Simulation summary

Formula; Space group; System; Method; Remark; V/N [Å³/atom]; experiment
Ba2Sb2O5; P21/c; -; LDA; -; 16.7; -
silver dicyanamide (AgC2N3); Pnma, orthorhombic; +2% biaxial strain in the (001) plane; PBEsol; -; 15.6; unstrained AgC2N3 (Pnma): volume = 14.53 Å³/atom (diffraction)
Ba2N2H; C2/c, monoclinic; -2% biaxial strain in the (001) plane; HSE06; -; 20.2; -
CaCuSiGe2; I4mm, tetragonal; -; AM05; -; 18.1; -
ZrSe5; Cmcm, orthorhombic; -; LDA; -; 24.9; -
In4BAs5; I-4, tetragonal; -; r²SCAN; -; 24.7; -
roquesite (copper indium sulfide); -; +3% biaxial strain in the (001) plane; LDA; -; 20.5; unstrained CuInS2 (I-42d): volume = 21.22 Å³/atom (diffraction)
lithium hexafluorophosphate (LiPF6); Fm-3m, cubic; -; HSE06; -; 12.2; -
In5GaAsPSb4; Cm; +1% uniaxial strain along [100]; PET-MAD-S 1.6 (machine-learned potential); -; 31.2; -
Al5P4Sb; R3m, rhombohedral; +1% biaxial strain in the (0001) plane; GFN1-xTB (tight binding); -; 22.4; -
Ni3Sn; P6_3/mmc, hexagonal; +2.4% uniaxial strain along [1-100]; PBEsol; -; 12.5; unstrained Ni3Sn (P63/mmc): volume = 12.89 Å³/atom (diffraction)
rock-salt barium oxide; -; at 2 GPa; LDA; -; 19.6; -
Pt3Rh; Cmmm, orthorhombic; -; PET-OMat-S (machine-learned potential); -; 15.2; -
Cd3HgTe4; R3m, rhombohedral; at 0.5 GPa; HSE12; -; 34.7; -
Au2ZnSnS3Te; Cm, monoclinic; -; PET-MAD-S 1.6 (machine-learned potential); -; 24.7; -
Ge6SiC; R3m, rhombohedral; -; LDA; -; 18.8; -
Ba2Zn; Amm2, orthorhombic; -; LDA; -; 38.6; -
Cd3ZnSeTe3; R3m; -2.25% biaxial strain in the (10-10) plane; r²SCAN; -; 31.1; -
PdAuAgSn; I-4m2, tetragonal; -; r²SCAN; -; 17.8; -
Al7P3AsSb3; R3m; -; PBEsol; -; 24.3; -
MgVFe4; F-43m, cubic; -; r²SCAN; doubtful; 13.4; -
HfZr3Pd2; P4mm; -; HSE06; -; 19.9; -
Ba2Cu2CoO2S2; I4/mmm, tetragonal; at 12 GPa; PET-OMat-S (machine-learned potential); doubtful: it relaxed to a cell whose proportions differ from the given one's by over 8%; 15.7; -
Ba2SrNa; P4mm, tetragonal; -; vdW-DF3-opt1; -; 51.3; -
BaMgGa3; F222, orthorhombic; -; LDA; -; 22.3; -
Sc3AlN4; Pm-3m, cubic; -; PBEsol; -; 10.6; -
In4Ge2TeS; I-4, tetragonal; -; LDA; -; 28.8; -
AlAs; Pa-3; -; PBEsol+D3(BJ); -; 20.3; AlAs (F-43m): volume = 22.67 Å³/atom (diffraction)
Au3C; R-3m; -; PBEsol; -; 18.8; -
CsRb2Ir3S6; Cm, monoclinic; -2% biaxial strain in the (001) plane; r²SCAN; -; 21.2; -
BiSbAs2; R3m, rhombohedral; -; optPBE-vdW; -; 30.0; -
PdInSn; P4_2/mmc, tetragonal; -; r²SCAN; -; 22.2; -